According to SevenNet-l3i5+D3(BJ) (machine-learned potential), Cd3SeSTe (C2221, #20) has a Hill shear modulus of 12.13 GPa, a Hill-averaged Young's modulus of 33.62 GPa, an ω$_{max}$(Γ) of the simulation cell of 261.3 cm-1, an alloy formation enthalpy from the I$\bar{4}$m2 parent compounds Cd$_{3}$Se$_{2}$Te and Cd$_{3}$S$_{2}$Te of -0.173 meV/atom, an isotropic Poisson ratio (VRH) of 0.386 and a longitudinal sound velocity v$_{l}$ (polycrystalline) of 3.462 km/s.
According to DFT-HSE06, SnTiTe$_{2}$Se$_{2}$ (C2, monoclinic) has a calculated energy gap of 0.74 eV.
At the DFT-HSE06 level, AuNb$_{3}$ (P4/mmm, tetragonal) shows a D(E) averaged from about 0.2 eV below to about 0.2 eV above E$_{F}$ of 0.621 states/eV per atom and an average Fermi velocity of 5.078 10⁵ m/s.
At the rev-vdW-DF2 level, Sn$_{2}$Hg$_{2}$Sr (I4/mmm, tetragonal) shows a volume per atom of 30.1 Å³/atom.
At the AK13 level, Rb$_{2}$SeI$_{4}$ (I4/mmm, tetragonal) shows a calculated energy gap of 2.12 eV.
According to PET-OMAD-S (machine-learned potential), InSc$_{3}$GaN$_{5}$ (Imm2, orthorhombic) has an incompressibility of 198 GPa.
According to DFT-HSE06, VNa$_{3}$H$_{6}$ (R$\bar{3}$, rhombohedral) (same cell size and shape as Na$_{3}$CrH$_{6}$) (remark: doubtful: the run may have ended in a false, metastable or unconverged electronic or spin state) has a D(E) averaged from about 0.2 eV below to about 0.2 eV above E$_{F}$ of 0.445 states/eV per atom and a spin polarization near the Fermi level of 100 %.
At the BEEF-vdW level, HgZn2SeTe2 (Imm2) (-0.5% uniaxial strain along [010]) shows a ΔE vs. the undeformed cell of 0.122 meV/atom and an applied uniaxial stress (σ > 0 for tension) of -0.248 GPa.
According to r2SCAN+rVV10, Cd4BeSe2Te3 (Imm2) has a volume per atom of 29.5 Å³/atom.
At the DFT-HSE06 level, TaMo3Ni2 (Fmm2) shows a calculated energy gap of 0.00 eV.
At the DFT-r2SCAN level, Zn$_{2}$AuMgSe$_{4}$ (I$\bar{4}$2m, tetragonal) (+1.2% biaxial strain parallel to (001)) shows a volume per atom of 24.4 Å³/atom.
At the DFT-PBEsol level, Al6SbAsTe4 (C2/m) shows an incompressibility of 66 GPa.
At the DFT-r2SCAN level, Os$_{2}$N (P6$_{3}$/mmc, hexagonal) shows a crystallographic density D$_{x}$ of 19.31 g/cm3, an average nearest-neighbor distance of 2.175 angstrom, a lattice parameter a of 2.756 angstrom, a c-axis lattice parameter of 10.32 angstrom and a ⟨d$_{NN}$⟩ (Os site, 3-fold coordination) of 2.175 angstrom.
At the r2SCAN+rVV10 level, AlSn$_{2}$Mn$_{3}$ (Cmmm, orthorhombic) (remark: not the ground state) shows a D(E) averaged from about 0.2 eV below to about 0.2 eV above E$_{F}$ of 0.649 states/eV per atom, a spin polarization near the Fermi level of -33.78 % and a maximum local spin moment of 3.693 μ_B.
At the HSE12s level, La2Ag2O5 (C2/m) (at 8 GPa) shows a D(E) averaged from about 0.2 eV below to about 0.2 eV above E$_{F}$ of 0.191 states/eV per atom.
According to DFT-PBEsol, NaK$_{3}$Cs$_{2}$H$_{4}$Br$_{2}$ (Amm2, orthorhombic) has a lowest Γ-point phonon frequency excluding acoustic modes (imaginary reported as negative) of 35.02 cm-1, an average high-frequency dielectric constant of 2.604 and a long-wavelength index of refraction (isotropic average) of 1.614.
According to TM, MgTiCu2 (Fm-3m) has a formation energy per atom of -0.05 eV atom⁻¹.
At the DFT-PBEsol level, ZnPd$_{6}$Ta (P4/mmm, tetragonal) (remark: without LO-TO splitting) shows a highest optical phonon frequency at Γ of 222 cm-1.
According to Tersoff (force field), SiGe (P3m1) (+4.5% biaxial strain in the (0001) plane, other dimensions held) (remark: without LO-TO splitting) has a highest optical phonon frequency at Γ of 411 cm-1. As measured, Si0.5Ge0.5 (diamond-type random alloy, Fd-3m) has a highest zone-centre phonon of 490 cm⁻¹ (film, 300 K, Raman scattering).
At the DFT-HSE06 level, BeCaBaSb$_{2}$ (Cmc2$_{1}$, orthorhombic) (-1.6% biaxial strain parallel to (100)) shows a calculated energy gap of 0.56 eV.
According to PET-MAD-S 1.6 (machine-learned potential), HgAg$_{2}$GeSe$_{2}$Te$_{2}$ (Fmm2, orthorhombic) (uniaxial strain ∥ [100]: +3%, transverse dimensions constant) (remark: without LO-TO splitting) has a highest optical phonon frequency at Γ of 229 cm-1.
At the rev-vdW-DF2 level, Ba2Sr2AsSe2I (P2/m) shows an incompressibility of 35 GPa.
At the DFT-r2SCAN level, RuNi$_{2}$Mo (P4/mmm, tetragonal) shows a volume per atom of 12.5 Å³/atom.
At the DFT-r2SCAN level, LaZrAs2 (R-3m) shows a bulk resistivity at room temperature of 26.3 μΩ cm.
According to HSE06+D3(BJ), NiPtSe$_{4}$ (P2/m, monoclinic) (same cell size and shape as PtNiS$_{4}$) has a D(E) averaged from about 0.2 eV below to about 0.2 eV above E$_{F}$ of 0.284 states/eV per atom.
According to DFT (LDA), cristobalite-type BPO4 (I-4) (at 12 GPa) has a calculated energy gap of 7.88 eV.
According to PET-MAD-S 1.6 (machine-learned potential), BaSr3Li3AgAs4 (Cm) has an incompressibility of 44 GPa.
According to PBE0, Cs2Pd2PtSe4 (Fmmm) has a calculated minimum direct energy gap of 2.783 eV.
At the rVV10 level, Ga$_{3}$InTe$_{2}$S$_{2}$ (P3m1, trigonal) ([1$\bar{1}$00]–[11$\bar{2}$0] shear strain: +3.38%) shows a calculated energy gap of 0.00 eV.
According to DFT-r2SCAN, GaCoFeTi (F$\bar{4}$3m, cubic) (remark: doubtful: the gap is so narrow that the bands may be crossed or inverted) has a calculated minimum direct energy gap of 0.066 eV.
At the DFT-PBEsol level, Zn$_{2}$SrF$_{6}$ (C2/m, monoclinic) (+1.2% biaxial strain parallel to (001)) shows a volume per atom of 14.8 Å³/atom.
At the PET-MAD-S 1.6 (machine-learned potential) level, AgFr$_{4}$Br$_{3}$ (Cmmm, orthorhombic) (remark: doubtful: it relaxed to a cell whose proportions differ from the given one's by over 8%; without LO-TO splitting) shows a highest optical phonon frequency at Γ of 68 cm-1.